Computed values

Formula  Symmetry  System  Functional  Remark  Result  measured
IrCu  P4/mmm  -  r²SCAN  -  density of states within about 0.4 eV of the Fermi level 1.317 states/eV per atom  -
RhGe  Pnma  -  PBEsol  -  density of states within about 0.4 eV of the Fermi level 0.424 states/eV per atom  -
TiWN₂  Cm  -  vdW-DF-C09  doubtful  density of states within about 0.4 eV of the Fermi level 0.241 states/eV per atom  -
vacancy-ordered double perovskite Rb2PtCl6  Fm-3m  -  PBEsol  -  mean electronic relative permittivity 3.091; long-wavelength refractive index (mean over directions) 1.758; birefringence (extraordinary less ordinary index) 0.000  refractive index = 1.817 (powder, at 589 nm, grain immersion in white light)
CrMnTe₂  P-3m1  (10-10)-oriented surface, 14.2 Å thin film  PBE  doubtful: it includes the strain energy of another functional's geometry  surface energy 0.46 J/m²  -
In2AsP  P-4m2  Si substituting for As, 1 in 8  PBEsol+D3(BJ)  doubtful: it includes the strain energy of another functional's geometry  substitution energy 1.48 eV  -
W  -  -  PBEsol  -  bulk modulus 326 GPa  bulk modulus = 299 GPa (single crystal, from elastic constants)
Nb₂CrB₂  P4/mbm  neutral vacancy on the Cr sublattice, 30-site supercell  PBE  -  density of states within about 0.4 eV of the Fermi level 0.375 states/eV per atom  -
PtNi₂Cu₂Al₅  P3m1  -  SevenNet-l3i5 (machine-learned potential)  -  shear modulus (Hill average) 36.94 GPa; Young's modulus (Hill average) 101.5 GPa; elastic constant C11 191.0 GPa; elastic constant C12 107.7 GPa; elastic constant C13 100.9 GPa; elastic constant C33 212.1 GPa  -
Ba₂LaNbO₆  C2/m  Cl on the O site (3-fold site), 1 out of 18  SevenNet-l3i5 (machine-learned potential)  -  substitution energy 2.30 eV  -
CdSiAs2  R3m  neutral Si vacancy, 28-atom cell, from the pure elements  PBE+D3  -  formation energy -0.34 eV  -
β-Zn₂V₂O₇  -  (110)-oriented surface, 5.0 Å thin film  r²SCAN  -  mean distance to the nearest neighbour 1.768 Å; distance between the film's outermost nuclei 4.167 Å; shortest distance between two atoms 1.708 Å  -
ZrTiS4  P-3m1  neutral Zr vacancy, 24-atom cell  HSE06  doubtful: the moment doesn't fit the electron count, so bands are partly filled on this k-mesh  computed gap between filled and empty levels 0.000 eV; net spin moment of the cell 1 μB; largest spin moment on one atom 0.120 μB  -
ordered In₀.₂₅Al₀.₇₅N  P3m1  neutral O at an interstitial site, 32-site supercell  PBE0  -  computed widest gap near the Fermi level 3.281 eV; computed gap between filled and empty levels 3.281 eV  -
In₃PAs₂  P3m1  neutral vacancy on the In sublattice (next to 3 As and 1 P), 24-atom supercell, referenced to the pure elements  SevenNet-l3i5+D3(BJ) (machine-learned potential)  -  formation energy 2.10 eV  -
ordered Na₂S₀.₅Se₀.₅  P4/mmm  (101)-oriented surface, 15.3 Å thin film  LAK  -  electron affinity 1.40 eV  -